alpha-TiO (C2/m): theory against experiment

Formation energy. Calculations give -2.582 eV/atom with MACE-MPA-0 (machine-learned potential), -2.806 eV/atom with r²SCAN+rVV10, -2.974 eV/atom with LDA, -2.721 eV/atom with WC, -2.574 eV/atom with PBE, -2.499 eV/atom with SevenNet-l3i5 (machine-learned potential), -2.75 eV/atom with r²SCAN, -2.67 eV/atom with PBEsol and -2.478 eV/atom with SevenNet-0 (machine-learned potential). Measurements give -542.7 kJ/mol, or -2.812 eV/atom (formation enthalpy, monoclinic, 298 K), -542.66 kJ/mol, or -2.8121 eV/atom (formation enthalpy, alpha) and -519.61 kJ/mol, or -2.6927 eV/atom (formation enthalpy, s-A (low-temperature), 298 K).

Volume. Calculations give 10.54 Å³/atom with WC, 10.19 Å³/atom with LDA, 10.87 Å³/atom with SevenNet-l3i5 (machine-learned potential), 10.8 Å³/atom with SevenNet-0 (machine-learned potential), 10.85 Å³/atom with MACE-MPA-0 (machine-learned potential), 10.44 Å³/atom with PBEsol, 11.01 Å³/atom with CHGNet 0.3.0 (machine-learned potential), 10.62 Å³/atom with r²SCAN+rVV10, 10.7 Å³/atom with r²SCAN and 10.9 Å³/atom with PBE. Experiment gives 10.80 Å³/atom (diffraction).

Density. Calculations give 4.95 g/cm³ with r²SCAN, 5.204 g/cm³ with LDA, 5.08 g/cm³ with PBEsol and 4.99 g/cm³ with r²SCAN+rVV10. Measurements give 4.93 g/cm³ (α, monoclinic, theoretical density).